Benchmark for parawollastonite-type CdSiO3

### Density
| source | value | notes |
|---|---|---|
| experiment | 4.928 g/cm³ | - |
| experiment | 5.1 g/cm³ | monoclinic, 298 K |
| r2SCAN+rVV10 | 4.98 g/cm³ | calculated |
| DFT (PBEsol) | 4.93 g/cm³ | calculated |
| r2SCAN meta-GGA | 4.92 g/cm³ | calculated |

### Band gap
| source | value | notes |
|---|---|---|
| experiment | 5.1 eV | powder, 10 K, synchrotron UV-VUV luminescence excitation edge |
| r2SCAN meta-GGA | 3.32 eV | calculated |
| PBE0 | 5.16 eV | calculated |
| revTPSS | 2.75 eV | calculated |
| DFT (PBEsol) | 2.64 eV | calculated |
| DFT (PBE) | 2.58 eV | calculated |
| vdW-DF2 | 2.36 eV | calculated |
| LAK | 3.33 eV | calculated |
| DFT-LDA | 2.75 eV | calculated |
| optB88-vdW | 2.65 eV | calculated |
| r2SCAN0 | 5.63 eV | calculated |
| vdW-DF3-opt2 | 2.62 eV | calculated |
| r2SCAN+rVV10 | 3.30 eV | calculated |
| r2SCAN+D3 | 3.36 eV | calculated |
| HSE06 hybrid DFT | 4.44 eV | calculated |

### Volume
| source | value | notes |
|---|---|---|
| experiment | 12.62 Å³/atom | 293 K, diffraction |
| PBE+D3 | 12.9 Å³/atom | calculated |
| DFT (PBE) | 13.23 Å³/atom | calculated |
| rev-vdW-DF2 | 12.89 Å³/atom | calculated |
| r2SCAN0 | 12.52 Å³/atom | calculated |
| HSE06 hybrid DFT | 12.8 Å³/atom | calculated |
| revTPSS | 12.9 Å³/atom | calculated |
| PBE0 | 12.8 Å³/atom | calculated |
| r2SCAN meta-GGA | 12.72 Å³/atom | calculated |
| HSEsol | 12.45 Å³/atom | calculated |
| HSE06+D3 | 12.5 Å³/atom | calculated |
| RPBE | 13.8 Å³/atom | calculated |
| vdW-DF2 | 13.67 Å³/atom | calculated |
| revPBE | 13.65 Å³/atom | calculated |
| DFT (PBEsol) | 12.7 Å³/atom | calculated |

### Formation energy
| source | value | notes |
|---|---|---|
| experiment | -1189 kJ/mol, or -2.465 eV/atom | formation enthalpy, monoclinic, 298 K |
| r2SCAN meta-GGA | -2.365 eV/atom | calculated |
| DFT (PBE) | -2.112 eV/atom | calculated |
| BEEF-vdW | -2.149 eV/atom | calculated |
| SCAN | -2.365 eV/atom | calculated |
| r2SCAN0 | -2.419 eV/atom | calculated |
| r2SCANh | -2.388 eV/atom | calculated |
| DFT (PBEsol) | -2.174 eV/atom | calculated |
| PBE0 | -2.239 eV/atom | calculated |
| DFT-LDA | -2.411 eV/atom | calculated |
| BLYP | -2.178 eV/atom | calculated |
| revPBE+D3 | -2.068 eV/atom | calculated |
| HSE06 hybrid DFT | -2.234 eV/atom | calculated |
| r2SCAN+D4 | -2.402 eV/atom | calculated |
| MACE-MPA-0 (a learned potential that was trained on PBE), at its own relaxed structure and not DFT's | -2.074 eV/atom | calculated |